First-principles data

ZrFeP in Pnma by r2SCAN + spin-orbit coupling => magnetocrystalline anisotropy constant 0.054 MJ/m³, magnetic anisotropy energy (MAE) 0.015 meV per magnetic atom
SrAgGa in P-6m2 by DFT-r2SCAN => ħω of the lowest plasmon 2.03 eV, transparency window width above the plasmon energy 0.00 eV
La4ZnIn2 in R-3m by DFT-r2SCAN => Curie–Weiss temperature 71 K
BiSeI in Pnma by HSE06 + spin-orbit coupling => S_b (undoped, 600 K) -688 μV/K, intrinsic S_cc(900 K) -39 μV/K
ZrPd6Pt in P4/mmm by DFT-r2SCAN => V_zz at the Pt nucleus -3.95 ×10²¹ V/m², η of the EFG at Pt 0.00
CdSnAsP in I212121 by r2SCAN+rVV10 => single-axis rms displacement u_rms (Cd, 0 K) 0.046 Å, single-axis rms displacement u_rms (Sn, 0 K) 0.039 Å, single-axis rms displacement u_rms (As, 0 K) 0.043 Å, single-axis rms displacement u_rms (P, 0 K) 0.051 Å
GaS on PbBi2Te4 by r2SCAN+rVV10 => potential step due to the interface dipole -0.033 eV
MgHg2CdS4 in I-42m by r2SCAN+rVV10 => Hg quadrupolar coupling constant C_Q (absolute value) 17.0 MHz, highest NQR transition frequency for Hg 8.49 MHz
PrTiGe in P4/nmm by DFT-r2SCAN => V_zz at the Ti nucleus -0.68 ×10²¹ V/m², η of the EFG at Ti 0.84, Ti quadrupolar coupling constant C_Q (absolute value) 4.04 MHz, highest NQR transition frequency for Ti 0.800 MHz, V_zz at the Ge nucleus 3.27 ×10²¹ V/m², η of the EFG at Ge 0.07
pseudowollastonite-type BaGeO3, chlorine substitutional on oxygen, at (0.22, 0.41, 0.39), Wyckoff 8f, defect E_form minimized over allowed chemical potentials by r2SCAN with HSE06 band edges => midgap formation energy 1.14 eV
Ag4CdGe2S7 in Cc, holes by r2SCAN + spin-orbit coupling (remark: The undoped crystal's own electrons and holes change the coefficient by 10 μV/K or more up to 10¹⁸ per cm³ at 900 K, and the second set's often at heavier doping and lower temperature too. Those values hang on the gap, and on giving electrons and holes the same relaxation time. r2SCAN usually makes a gap too narrow. HSE06 gives these bands a gap of 1.85 eV) => maximum S²σ/τ at 900 K 9.8 ×10¹⁰ W/(m K² s)
laurionite-type Pb(OH)Br by DFT-r2SCAN => polaron effective mass m*_p (electron) 2.4 m_e
In (101)/LiCl (001) (rock salt type) interface by r2SCAN+rVV10 => equilibrium interface separation d_eq 3.52 Å
Sm3Ir in Pnma by DFT-r2SCAN => energy above the ground-state hull 2 meV atom⁻¹, formation enthalpy with spin-orbit coupling -0.558 eV atom⁻¹
AlGaN (Al fraction 0.5625)/InAlN (In fraction 0.1875) heterostructure, pseudomorphic on GaN(0001) by HSE06 + spin-orbit coupling (remark: the electron barrier from the first layer into the second missed its lab check) => computed bandgap of the second layer 3.908 eV
Y4MnOS6 in P63mc by r2SCAN + spin-orbit coupling => magnetocrystalline anisotropy constant -0.048 MJ/m³, magnetic anisotropy energy (MAE) -0.070 meV per magnetic atom
SmCdTl in P63/mmc by DFT-r2SCAN => energy above the ground-state hull 58 meV atom⁻¹, formation enthalpy with spin-orbit coupling -0.433 eV atom⁻¹
1L-CdPSe3/1L-BiTeBr by r2SCAN+rVV10 with HSE06 band edges => ΔE_c (top layer relative to the bottom layer) 1.826 eV
Nb3Ru5B2 in P4/mbm by r2SCAN + spin-orbit coupling (remark: The undoped crystal's own electrons and holes change the coefficient by 10 μV/K or more up to 10²¹ per cm³ at 300 K, up to 10²¹ at 600 K and up to 10²¹ at 900 K, and the second set's often at heavier doping and lower temperature too. Those values hang on the overlap, and on giving electrons and holes the same relaxation time. r2SCAN can close a real gap) => intrinsic S_cc(300 K) -1 μV/K
MgPSeS2 in C2/m by r2SCAN+rVV10 => single-axis rms displacement u_rms (Mg, 0 K) 0.061 Å, single-axis rms displacement u_rms (P, 0 K) 0.046 Å, single-axis rms displacement u_rms (Se, 0 K) 0.044 Å, single-axis rms displacement u_rms (S, 0 K) 0.054 Å
Ca3Ce2UN6 in C2/m by DFT-HSE06 => computed bandgap 0.7 eV
6H-BaCrO3 in P63/mmc by DFT-r2SCAN => Curie temp. 147 K, magnetic transition temperature from mean-field theory (MFT) 295 K, Curie–Weiss temperature -305 K, width of the magnon spectrum 173 meV [observed: Curie temperature 192 K]
RaMnSbF in P4/nmm by r2SCAN + spin-orbit coupling => μ_orb of Mn (spins ∥ c) 0.033 μ_B, m_L(Mn) with spins along the a direction 0.023 μ_B
beta-Na2S2 in P63/mmc, electrons by HSE06 + spin-orbit coupling => Seebeck coefficient S at T = 600 K and doping concentration 1e+21 cm⁻³ -46 μV/K
amorphous Sc2O3/1L-MoTe2 interface by DFT-r2SCAN (remark: a learned potential made the glass; this method failed its lab check) => ρ (insulator) 3.718 g cm⁻³, high-frequency dielectric constant of the insulator 4.258
Y2IrSi2 in C2/m by DFT-r2SCAN => V_zz at the Ir nucleus 13.3 ×10²¹ V/m², η of the EFG at Ir 0.82, Ir quadrupolar coupling constant C_Q (absolute value) 263 MHz, highest NQR transition frequency for Ir 146 MHz
Ca2HfTiO6 in P21/c by DFT-r2SCAN => polaron effective mass m*_p (electron) 2.5 m_e, hole polaron effective mass 5.4 m_e
Cs2Au2SnS4 in Fddd by r2SCAN+rVV10 => V_zz at the Au nucleus -53.8 ×10²¹ V/m², η of the EFG at Au 0.35
C12H21N2NaS in P-1, holes by HSE06 + spin-orbit coupling (remark: The holes are so heavy that they may hop rather than move in bands, which the calculation assumes) => maximum S²σ/τ at 300 K 3.0 ×10¹⁰ W/(m K² s), maximum S²σ/τ at 600 K 2.1 ×10¹⁰ W/(m K² s), maximum S²σ/τ at 900 K 2.0 ×10¹⁰ W/(m K² s)
Sr4Zr3TiO12 in P-1 by DFT-r2SCAN => polaron effective mass m*_p (electron) 2.7 m_e
Cs2IrOCl5 in Cmcm by r2SCAN+rVV10 => V_zz at the Ir nucleus 1.51 ×10²¹ V/m², η of the EFG at Ir 0.47, Ir quadrupolar coupling constant C_Q (absolute value) 29.8 MHz, highest NQR transition frequency for Ir 15.4 MHz, V_zz at the O nucleus 1.03 ×10²¹ V/m², η of the EFG at O 0.39
SrPt2Zn2 in I4/mmm by DFT-r2SCAN => V_zz at the Pt nucleus 21.7 ×10²¹ V/m², η of the EFG at Pt 0.00